Computed values

| crystal | symmetry | system | method | remark | result | observed |
|---|---|---|---|---|---|---|
| Al₃MoTi₄ | Cm | - | TPSS | doubtful: the average over energy may be far from the value at the Fermi level itself, and can even change the other way | DOS near EF (about ±0.2 eV) 0.784 states/eV per atom | - |
| Na4MnN2S | P4/mmm | - | SCAN | - | DOS near EF (about ±0.2 eV) 0.244 states/eV per atom | - |
| nickel | - | - | r²SCAN | - | DOS near EF (about ±0.2 eV) 1.286 states/eV per atom; average band velocity magnitude at EF 3.424 10⁵ m/s; spin polarisation of the electronic states near the Fermi level -77.57 %; Hill-averaged shear modulus GH 106.8 GPa; Hill-averaged Young's modulus 276.9 GPa; elastic tensor component C11 315.5 GPa | shear modulus 79 GPa (fcc, polycrystal), Young's modulus 200 GPa (fcc), C11 248.1 GPa (single crystal, 300 K) |
| SnIn₃Ag₃Sb | Pm | +2.4% biaxial strain in the (010) plane, other dimensions held | GGA-PBE | - | DOS near EF (about ±0.2 eV) 0.390 states/eV per atom; E_strain 7.498 meV per atom; avg. in-plane stress (+ = tension) 1.941 GPa | - |
| D03 GaFe₃ | Fm3̄m | - | r²SCAN | - | DOS near EF (about ±0.2 eV) 0.909 states/eV per atom; average band velocity magnitude at EF 3.047 10⁵ m/s; spin polarisation of the electronic states near the Fermi level -62.07 %; largest on-site spin moment 2.551 μB | ordered moment 2.5 μB (for Fe) |
| WMoB | P3m1 | - | GGA-PBE | - | DOS near EF (about ±0.2 eV) 0.402 states/eV per atom; average band velocity magnitude at EF 5.793 10⁵ m/s | - |
| AlSnCoRu | P4mm | -2% biaxial strain in the (001) plane | r²SCAN | - | DOS near EF (about ±0.2 eV) 0.332 states/eV per atom; spin polarisation of the electronic states near the Fermi level 28.44 %; largest on-site spin moment 0.868 μB | - |
| NbTiO₄ | I4̄m2 | - | RPBE | - | DOS near EF (about ±0.2 eV) 0.574 states/eV per atom; spin polarisation of the electronic states near the Fermi level 76.49 %; largest on-site spin moment 0.474 μB | - |
| ordered Hf₀.₅Ti₀.₅B | P2₁/m | +1% biaxial strain in the (001) plane, other dimensions held | LDA | - | DOS near EF (about ±0.2 eV) 0.520 states/eV per atom; E_strain 3.861 meV per atom; avg. in-plane stress (+ = tension) 5.269 GPa | - |
| AlNiIrRh | R3m | - | GGA-PBE | - | DOS near EF (about ±0.2 eV) 1.340 states/eV per atom | - |
| Au₄NCl | I4̄m2 | at 8 GPa | GGA-PBEsol | - | DOS near EF (about ±0.2 eV) 0.220 states/eV per atom | - |
| PdCoGe₂ | Pmn2₁ | -1.5% uniaxial strain along [100] | GGA-PBEsol | - | DOS near EF (about ±0.2 eV) 0.378 states/eV per atom; E_strain 0.588 meV per atom; uniaxial stress (tension positive) -0.853 GPa | - |
| Nb₂Ta₂C₃ | I4/mmm | - | GGA-PBEsol | - | DOS near EF (about ±0.2 eV) 0.392 states/eV per atom | - |
| Zn₃AuNi₃Pt | P4̄m2 | - | LDA | doubtful: the average over energy may be far from the value at the Fermi level itself, and can even change the other way | DOS near EF (about ±0.2 eV) 0.668 states/eV per atom | - |
| PtSn4-type Sn₄Ir | - | +1.5% biaxial strain in the (001) plane, other dimensions held | GGA-PBE | - | DOS near EF (about ±0.2 eV) 0.389 states/eV per atom | - |
| PtHfGe₂ | Pmn2₁ | +2% biaxial strain in the (001) plane, other dimensions held | r²SCAN | - | DOS near EF (about ±0.2 eV) 0.360 states/eV per atom; E_strain 12.36 meV per atom; avg. in-plane stress (+ = tension) 5.487 GPa | - |
| AlRuLa₂O₆ | P4/mmm | at 12 GPa | rev-vdW-DF2 | - | DOS near EF (about ±0.2 eV) 0.341 states/eV per atom; largest on-site spin moment 0.000 μB | - |
| HgGeN₂ | P3m1 | on the lattice of CdGeN2 | GGA-PBEsol | - | DOS near EF (about ±0.2 eV) 0.144 states/eV per atom | - |
| elemental tantalum | Im3̄m | - | SCAN | - | DOS near EF (about ±0.2 eV) 1.290 states/eV per atom; average band velocity magnitude at EF 6.264 10⁵ m/s | - |
| nickel monosilicide | Pmmn | +2.4% uniaxial strain along [010] | GGA-PBE | - | DOS near EF (about ±0.2 eV) 0.284 states/eV per atom; average band velocity magnitude at EF 5.596 10⁵ m/s; E_strain 1.161 meV per atom; uniaxial stress (tension positive) 1.496 GPa | - |
| ordered Zr₀.₅Ti₀.₅WSi₂ | Pmm2 | at 16 GPa | GGA-PBE | - | DOS near EF (about ±0.2 eV) 0.349 states/eV per atom | - |
| Cu2PdSn | P21/m | +1% biaxial strain in the (001) plane, other dimensions held | r²SCAN | - | DOS near EF (about ±0.2 eV) 0.343 states/eV per atom; E_strain 2.442 meV per atom; avg. in-plane stress (+ = tension) 2.819 GPa | - |
| NiPdPtFe | P2/m | - | LDA | - | DOS near EF (about ±0.2 eV) 1.099 states/eV per atom; average band velocity magnitude at EF 2.941 10⁵ m/s; spin polarisation of the electronic states near the Fermi level -60.50 %; largest on-site spin moment 2.965 μB | - |
| NaLiSn4As4 | P2/m | +0.8% biaxial strain in the (001) plane | GGA-PBE | - | DOS near EF (about ±0.2 eV) 0.337 states/eV per atom; E_strain 0.731 meV per atom; avg. in-plane stress (+ = tension) 0.600 GPa | - |